Calculated properties

Calculations on MgVO3 (Cmcm) with HISS (remark: doubtful) yield a calculated largest spacing between adjacent energy levels near the Fermi level of 5.391 eV. Calculations on a neutral nitrogen vacancy (V<sub>N</sub>) (next to 3 In and 3 Y) in YSc<sub>3</sub>In<sub>2</sub>N<sub>6</sub> (P-3m1) (36-atom simulation cell) with r2SCANh yield a calculated largest spacing between adjacent energy levels near the Fermi level of 1.312 eV, a calculated electronic gap between occupied and empty levels of 0.000 eV and a largest single-site spin moment (m<sub>max</sub>) of 0.109 Bohr magnetons. Calculations on HfSnS3Se (P-1) with rVV10 yield a calculated largest spacing between adjacent energy levels near the Fermi level of 0.437 eV and a calculated electronic gap between occupied and empty levels of 0.437 eV. With r2SCAN, we obtain for an aluminum dopant on a mercury site (Al<sub>Hg</sub>) in Mg<sub>2</sub>CdHgSe<sub>4</sub> (P1) (sublattice concentration 1/4) a calculated largest spacing between adjacent energy levels near the Fermi level of 1.583 eV and a calculated electronic gap between occupied and empty levels of 0.000 eV. Calculations on a platinum dopant on an indium site (Pt<sub>In</sub>) in wolframite-type InTaO<sub>4</sub> (25% Pt doping) with r2SCAN+D3(BJ)-ATM (remark: doubtful) yield a calculated largest spacing between adjacent energy levels near the Fermi level of 1.146 eV. Calculations on an antimony dopant on a tin site (Sb<sub>Sn</sub>) in CdSnO<sub>3</sub> (P2<sub>1</sub>/m) (sublattice concentration 1/6) with HSE06 yield a calculated largest spacing between adjacent energy levels near the Fermi level of 2.060 eV and a calculated electronic gap between occupied and empty levels of 0.000 eV. Experiment gives undoped CdSnO3 (Pnma) a band gap of 3.0 eV (powder). Calculations on HfZr<sub>3</sub>O<sub>8</sub> (P-4m2) with HSE06 yield a calculated largest spacing between adjacent energy levels near the Fermi level of 5.811 eV and a calculated electronic gap between occupied and empty levels of 5.811 eV. Calculations on a silicon dopant on a lithium site (Si<sub>Li</sub>) in LiLa<sub>2</sub>FeO<sub>6</sub> (R-3) (sublattice concentration 1/4) with HSE06 (remark: not the ground state) yield a calculated largest spacing between adjacent energy levels near the Fermi level of 2.640 eV, a calculated electronic gap between occupied and empty levels of 2.640 eV, a net spin magnetisation per cell of 15 Bohr magnetons and a largest single-site spin moment (m<sub>max</sub>) of 3.357 Bohr magnetons. With HISS, we obtain for a neutral selenium vacancy (V<sub>Se</sub>) (3-fold site) in a sheet of Bi<sub>2</sub>SSe<sub>2</sub> (35-atom simulation cell) a calculated largest spacing between adjacent energy levels near the Fermi level of 1.074 eV and a calculated electronic gap between occupied and empty levels of 1.074 eV. Calculations on neutral calcium on the tantalum site (Ca<sub>Ta</sub>) in Ca<sub>2</sub>LaTaN<sub>4</sub> (Pmn2<sub>1</sub>) (32-atom simulation cell) with r2SCAN yield a calculated largest spacing between adjacent energy levels near the Fermi level of 2.262 eV and a calculated electronic gap between occupied and empty levels of 0.000 eV. Calculations on Cd substituting for Ag in ScAgSe2 (P-3m1) (1 in 9) with PBEsol yield a calculated largest spacing between adjacent energy levels near the Fermi level of 0.432 eV and a calculated electronic gap between occupied and empty levels of 0.000 eV. Calculations on Ag<sub>3</sub>PSe<sub>4</sub> (Pmn2<sub>1</sub>) with M11 yield a calculated largest spacing between adjacent energy levels near the Fermi level of 5.906 eV and a calculated electronic gap between occupied and empty levels of 5.906 eV. With HISS, we obtain for a neutral Ba vacancy in BaZrGeO5 (C2/c) (32-atom cell) a calculated largest spacing between adjacent energy levels near the Fermi level of 3.422 eV, a calculated electronic gap between occupied and empty levels of 2.697 eV, a net spin magnetisation per cell of 2 Bohr magnetons and a largest single-site spin moment (m<sub>max</sub>) of 0.526 Bohr magnetons. Calculations on In substituting for Pb (site 1 of 6) in Pb6SSe2Te3 (P3m1) (1 in 18) with HSE06 yield a calculated largest spacing between adjacent energy levels near the Fermi level of 0.287 eV, a calculated electronic gap between occupied and empty levels of 0.225 eV, a net spin magnetisation per cell of 1 Bohr magnetons and a largest single-site spin moment (m<sub>max</sub>) of 0.268 Bohr magnetons. With HSE06, we obtain for SrSnS<sub>2</sub> (Pmc2<sub>1</sub>) a calculated largest spacing between adjacent energy levels near the Fermi level of 0.414 eV and a calculated electronic gap between occupied and empty levels of 0.414 eV. With HSE06, we obtain for a neutral Mg-on-Cd antisite (site 2 of 2) in Mg3Cd2HgTe6 (Cm) (36-atom cell) a calculated largest spacing between adjacent energy levels near the Fermi level of 1.826 eV and a calculated electronic gap between occupied and empty levels of 1.826 eV.